Formula; Symmetry; Case; Functional; Remark; Result; experiment
zinc tin sulfide ZnSnS2; P-6m2; -; rev-vdW-DF2; -; computed lowest direct bandgap 0.750 eV; -
S; P3121; -; HSE06+D3(BJ); -; computed bandgap 2.83 eV; S (Fddd): band gap 2.65 eV (298 K)
bismuth ruthenium iron oxide Bi2RuFeO6; C2/m; under an applied pressure of 1.5 GPa; MACE-MPA-0 (machine-learned potential); -; cell volume per atom 12.9 Å³/atom; -
lithium iron cobalt phosphide Li2FeCoP2; P-4m2; biaxial ε_∥ = +0.5%, (001) plane; PBE; doubtful: the average over energy may be far from the value at the Fermi level itself, and can even change the other way; electronic DOS in a window of about ±0.2 eV centered on the Fermi energy 0.239 states/eV per atom; -
P4S5; P21/m; -; PBE0@PBE; -; computed lowest direct bandgap 3.895 eV; -
MoCo2B4; Immm; -; LDA; -; electronic DOS in a window of about ±0.2 eV centered on the Fermi energy 0.274 states/eV per atom; -
copper nickel selenide Cu2NiSe3; P-6m2; -; PBE; -; "a-axis length 3.987 Å; lattice parameter c 17.37 Å; D_calc 5.871 g/cm3; avg. NN distance r_NN 2.364 Å"; -
NaGeVO5; C2/c; -; PBE+U; -; "a-axis length 6.731 Å; b lattice parameter 8.849 Å; lattice parameter c 7.166 Å; lattice parameter β (conventional cell) 114.9 °"; -
TiNiAl2 intermetallic; P3m1; -; SevenNet-l3i5 (machine-learned potential); -; "elastic constant C44 45.41 GPa; Poisson's ratio (Voigt–Reuss–Hill average) 0.407"; -
barium zirconium titanium oxide Ba3ZrTi2O9; Cmm2; biaxial ε_∥ = -0.8%, (100) plane; rigid-ion Morse (force field); doubtful; "total energy per atom referenced to zero strain 1.913 meV per atom; direction-averaged in-plane stress σ_ip (positive for tension) -2.877 GPa"; -
ordered W0.5Mo0.5Se0.5S0.5Te; P3m1; +1.6% uniaxial deformation along [11-20]; HSE06; -; computed bandgap 0.92 eV; -
α-tungsten; -; -; SevenNet-0 (machine-learned potential); -; incompressibility 300 GPa; bulk modulus 307 GPa
samarium iron germanide SmFe4Ge2; Pnnm; -; PBE; -; E_f -0.30 eV atom⁻¹; -
platinum mercury selenide Pt2HgSe3; P-3m1; -; PBEsol; -; cell volume per atom 20.7 Å³/atom; Pt2HgSe3 (C2/m): volume 23.82 Å³/atom (diffraction)
niobium titanium vanadium oxide Nb2TiVO8; Pmmm; -; LDA; -; "spin polarization around the Fermi energy 42.98 %; maximum spin magnetic moment on a single atom 1.452 Bohr magnetons"; -
Zr2S3Se; -; sheet, +0.8% biaxial strain in its plane; GLLB-SC; doubtful; hole conductivity effective mass (directional harmonic mean) 1.350 m_e; -